Compound  Symmetry  Case  Theory  Remark  Result  experiment
barium cobalt vanadate  I4₁/acd, No. 142  (112) surface, outermost layer a half-occupied layer of O, subsurface O, a half-occupied layer of Ba₂O₂, V, Co, a half-occupied layer of O and O  r2SCAN+U  -  outward relaxation of surface O atoms relative to the slab center 0.04 Å  -
Ni0.75Mg0.25O  Fm-3m  random alloy  r2SCAN+U  -  mean absolute spin magnetic moment within Ni atomic spheres 1.67 Bohr magnetons  -
AgKO  I4/mmm, No. 139  Agᵢ  r2SCAN with HSE06 band edges  -  emission bandwidth at 300 K for electron capture by a center of charge +1 0.30 eV  -
Zr2TiSe6  C2/m  (20-1) surface, ending in 3 Se over Zr2Ti  r2SCAN+rVV10  -  calculated Eg(surface) 0.24 eV  -
In₂BiSe₄  P4/nnc, No. 126  Br_Se  DD-RSH-CAM  -  (−/+) defect level above the top of the valence band 2.01 eV; (−/+) defect level below the bottom of the conduction band 0.50 eV  -
monoclinic hafnia  P2₁/c, No. 14  Si_Hf-Ba_Hf pair  hybrid DFT (HSE06)  -  pair binding energy (EF = Ev + Eg/2, energy cost of separating the pair) 1.39 eV  -
SnAg₂Se₃  Imm2, No. 44  Se_Sn, growth conditions giving the lowest defect formation energy  r2SCAN+rVV10 with HSE06 band edges  -  ΔEf(q = 0) with the Fermi energy at the VBM 0.90 eV; ΔEf(q = -1) with the Fermi energy at the VBM 1.47 eV; ΔEf(q = -2) with the Fermi energy at the VBM 2.09 eV  -
Sr₀.₅Ca₀.₅V₃O₇  Pnma, No. 62  random mixed crystal  r2SCAN+U  -  mean first-shell distance R for Sr–O pairs 2.53 Å; mean first-shell distance R for Ca–O pairs 2.44 Å  -
Na4GeO4  P-1  Ni on Ge's site  DD-RSH-CAM  -  (0/+) defect level above the top of the valence band 2.87 eV; (0/+) defect level below the bottom of the conduction band 4.52 eV; (−/0) defect level above the top of the valence band 3.50 eV; (−/0) defect level below the bottom of the conduction band 3.89 eV; (2−/−) defect level above the top of the valence band 6.54 eV; (2−/−) defect level below the bottom of the conduction band 0.85 eV  -
indium monoselenide  Pnnm, No. 58  (010) surface, outermost layer Se, subsurface In, from the bulk band edges  hybrid DFT (HSE06)  -  CBM depth below vacuum 5.15 eV  InSe (layered, R3m): electron affinity = 4.45 eV (few layers)
PdRb₃H₅  P4/mbm, No. 127  Rb_Pd  hybrid DFT (HSE06)  -  (+/3+) defect level above the top of the valence band 1.41 eV; (+/3+) defect level below the bottom of the conduction band 2.39 eV; (−/+) defect level above the top of the valence band 2.75 eV; (−/+) defect level below the bottom of the conduction band 1.05 eV  -
MnDyB₄  Pbam, No. 55  (110) surface, outermost layer DyB, subsurface B  DFT (r2SCAN)  -  γ_surf 2.93 J/m²  -
half-Heusler BiPdLa  -  C_Bi  hybrid DFT (HSE06)  -  (−/0) defect level above the top of the valence band 0.00 eV; (−/0) defect level below the bottom of the conduction band 0.48 eV  -
Y2(CN2)3  C2/m  Zr on Y's site  r2SCAN with HSE06 band edges  further charges may be stable  number of unpaired electrons in the +1 charge state 0.00; number of unpaired electrons in the 0 charge state 1  -
ordered chalcopyrite zinc tin phosphide  -  Zn_Sn  r2SCAN with HSE06 band edges  further charges may be stable  (2−/−) defect level above the top of the valence band 0.22 eV; (2−/−) defect level below the bottom of the conduction band 1.45 eV  -
β-gallium(III) oxide  -  arsenic hopping between interstitial positions, q=+3  RPA+ on r2SCAN's orbitals  this method missed its lab check  Em along [0 1 0] 0.76 eV  -
Cu₃PSe₂S₂  Pmn2₁, No. 31  (010) surface, outermost layer Cu₂S₂, subsurface CuPSe, from the bulk band edges  DFT (r2SCAN)  -  CBM depth below vacuum 4.13 eV  -
SnZnAsP  I2₁2₁2₁, No. 24  Li_Zn, growth conditions giving the lowest defect formation energy  r2SCAN with HSE06 band edges  -  ΔEf(q = 0) with the Fermi energy at the VBM 0.96 eV; ΔEf(q = -1) with the Fermi energy at the VBM 0.98 eV  -
ScVO2(SeO3)2  P21/c  O vacancy, site 4e at 0.5 0.57 0.97  DD-RSH-CAM  -  (2−/−) defect level above the top of the valence band 4.96 eV; (2−/−) defect level below the bottom of the conduction band 0.79 eV  -
Pt₃CaP  P4/nmm, No. 129  (201) surface, outermost layer P, subsurface Pt  DFT (r2SCAN)  -  work function 4.53 eV  -
Al₃Ir  P6₃/mmc, No. 194  V_Al×, Wyckoff position 4f (1/3, 2/3, 0.58), Al-rich conditions  DFT (r2SCAN)  -  unrelaxed defect formation energy 0.96 eV; total moment difference (final − initial) 0.0 Bohr magnetons  -
wurtzite gallium nitride  -  Fᵢ-Sc_Ga pair  hybrid DFT (HSE06)  Sc_Ga–F_i(+1) can rearrange into a lower defect; Sc_Ga–F_i can rearrange into a lower defect; the host may rearrange around Sc_Ga–F_i(+1); F_i can rearrange into a lower defect  pair binding energy ((Sc_Ga–Fᵢ)• formed from Sc_Ga× + Fᵢ•, energy cost of separating the pair) 0.46 eV  -
Cu2O  Pn-3m  N on O's site next to Zn on Cu's site  hybrid DFT (HSE06)  -  pair binding energy (p-type limit, EF = Ev, energy cost of separating the pair) 0.27 eV; pair binding energy (EF = Ev + Eg/2, energy cost of separating the pair) 0.93 eV; pair binding energy (n-type limit, EF = Ec, energy cost of separating the pair) 0.26 eV; pair binding energy (neutral defects, energy cost of separating the pair) 1.69 eV  -
ferric selenite  P6₃/m, No. 176  (10-10) surface, outermost layer O, subsurface Se and 2 O, from the bulk band edges  r2SCAN+U  -  CBM depth below vacuum 5.02 eV  -
In₄Bi₃S₁₀  P-1, No. 2  P_S, Wyckoff position 2i (0.37, 0.52, 0.9), at the chemical potential limit that most favours the defect  r2SCAN with HSE06 band edges  -  ΔEf(q = +3) with the Fermi energy at the VBM -0.88 eV; ΔEf(q = +2) with the Fermi energy at the VBM 0.29 eV; ΔEf(q = +1) with the Fermi energy at the VBM 0.50 eV; ΔEf(q = -1) with the Fermi energy at the VBM 1.30 eV  -
Zn₂CdMgS₄  I-42m, No. 121  (110) surface, outermost layer MgCdS₂, subsurface Zn₂S₂, from the bulk band edges  DFT (r2SCAN)  -  CBM depth below vacuum 3.58 eV  -
TbIrSi3  I4mm  (101) surface, ending in half a plane of Tb over Si  DFT (r2SCAN)  -  work function 3.46 eV  -
cubic indium phosphide  F-43m, No. 216  V_P-Mg_In pair  hybrid DFT (HSE06)  -  (0/2+) defect level above the top of the valence band 0.50 eV; (0/2+) defect level below the bottom of the conduction band 0.85 eV  -
zircon (ZrSiO₄)  -  N_O-Al_Si pair  hybrid DFT (HSE06)  the host may rearrange around Al_Si–N_O(+2)  pair binding energy ((Al_Si–N_O)•• formed from Al_Si′ + N_O•••, energy cost of separating the pair) 3.17 eV  -
rhombohedral LAO  R-3c, No. 167  V_O-F_O pair  hybrid DFT (HSE06)  -  total magnetic moment in charge state +3 0 Bohr magnetons; total magnetic moment in charge state +2 1 Bohr magnetons; total magnetic moment in charge state +1 0 Bohr magnetons  -
AgCaF₃  Pnma, No. 62  (100) surface, outermost layer 2 F, subsurface AgF  DFT (r2SCAN)  -  E − E_VBM of occupied surface states 0.18 eV; isotropic part of the surface stress tensor (positive for tension) 0.6 N/m  -
stannite CuZn2GaSe4  I-42m  Se vacancy  hybrid DFT (HSE06)  -  (0/2+) defect level above the top of the valence band 0.64 eV; (0/2+) defect level below the bottom of the conduction band 1.16 eV  -